Calculated properties

Formula, Symmetry, Case, Method, Remark, Result, experiment
HgZnS2, Cm, -, r²SCAN, -, hole effective mass (harmonic mean over directions) 0.273 mₑ, -
β1-ZnNi, -, -, GGA-PBE, without LO-TO splitting, highest-frequency Γ mode without LO–TO splitting 249 cm-1, -
monoclinic ordered Ga₀.₅In₀.₅As₀.₅Sb₀.₅, C2/m, -, LDA, -, D(E) averaged from about 0.2 eV below to about 0.2 eV above E_F 0.381 states/eV per atom, -
hexagonal Ni₆TaGe₃Si₃, P6̄m2, -, GGA-PBE, -, calculated energy band gap 0.0 eV, -
tetragonal ordered ZnS₀.₅Te₀.₅, P4̄m2, "biaxial ε_∥ = -3%, (001) plane", GGA-PBE, -, lowest Γ-point phonon frequency excluding acoustic modes (imaginary reported as negative) 70.80 cm-1, -
orthorhombic HfAl₂BaO₆, Imm2, -, GGA-PBE, -, hole effective mass (harmonic mean over directions) 1.191 mₑ, -
α-quartz SiO2, P3221, +2% uniaxial strain along [11-20], HSE06@PBE, -, calculated E_g^dir 7.906 eV, "unstrained SiO2 (P42/mnm): optical gap = 8.75 eV (single crystal, 290 K, optical absorption threshold)"
rhombohedral VAuO₂, R3̄m, -, GGA-PBE, doubtful: it includes the strain energy of another functional's geometry, formation energy from the elements -1.5 eV per atom, -
rhombohedral TiSiC₂, R3m, "biaxially strained by +2% in the (0001) plane, cell otherwise fixed", r²SCAN, -, static k value 18, -
rock-salt GeSe, Fm3̄m, -, GGA-PBE, -, formation energy from the elements -0.2 eV per atom, GeSe (Pnma): formation enthalpy = -50.3 kJ/mol (298.15 K)
tetragonal Ge₂CO₂, I4̄m2, -, MACE-MPA-0+D3(BJ) (machine-learned potential), -, bulk modulus B 99 GPa, -
trigonal Ge₅C₇, P3m1, -, PBEsol+SOC, -, calculated energy band gap 0.0 eV, -
PtPdSi2, Pmn21, +2.4% biaxial strain in the (100) plane, MACE-MPA-0 (machine-learned potential), -, total energy per atom referenced to zero strain 10.32 meV/atom; average in-plane stress (tensile positive) 4.510 GPa, -
orthorhombic ZnFe₂B₂, Cmmm, -, GGA-PBE, -, magnetization M 0.4 Bohr magnetons per atom, -
orthorhombic TiZnO₃, Pna2₁, "biaxially strained by +3% in the (001) plane, cell otherwise fixed", PET-OMat-S+D3(BJ) (machine-learned potential), -, lowest Γ-point phonon frequency excluding acoustic modes (imaginary reported as negative) 63.67 cm-1, -
trigonal MoSiC₂, P3m1, "biaxially strained by +2.4% in the (101̄0) plane, cell otherwise fixed", LDA, -, mean NN distance 1.928 Å; shortest C nearest-neighbour distance 1.885 Å; maximum first-shell bond length around carbon 2.143 Å, -
trigonal Pt₂PdCo₃, P3m1, -, revPBE, -, D(E) averaged from about 0.2 eV below to about 0.2 eV above E_F 1.013 states/eV per atom; spin polarization ratio near the Fermi energy -64.03 %; maximum local spin moment 1.986 μ_B, -
trigonal ordered AlSe₀.₂₅S₀.₇₅, P3̄m1, P3̄m1 atomic arrangement with 0% mixed pairs, PET-OMat-S+D3(BJ) (machine-learned potential), -, cell volume per atom 22 Å^3/atom, -
rhombohedral ordered NaLiS₀.₅Se₀.₅, R3m, -, LDA, -, single-crystal elastic constant C33 53.74 GPa; single-crystal elastic constant C44 19.45 GPa, -
VS₂, -, "isolated sheet, +1.5% in-plane uniaxial strain perpendicular to the shortest lattice vector", r²SCAN, -, D(E) averaged from about 0.2 eV below to about 0.2 eV above E_F 0.795 states/eV per atom; total energy per atom referenced to zero strain 2.017 meV/atom; uniaxial membrane stress (negative in compression) 1.376 N/m, -
tetragonal PbZrBa₂O₆, P4/mmm, -, WC, -, formation energy from the elements -2.7 eV per atom, -
LiMnPO4, I-4, -, MACE-MPA-0 (machine-learned potential), -, E − E(Pnma) 14.99 meV/atom, -
4H-SiC, P63mc, -, MEAM (force field), -, cell volume per atom 10 Å^3/atom, "SiC (51-layer polytype, R3m): volume = 10.34 Å³/atom (diffraction)"
tetragonal ScLaMgO₄, I4mm, -, SevenNet-l3i5+D3(BJ) (machine-learned potential), -, formation energy from the elements -3.1 eV per atom, -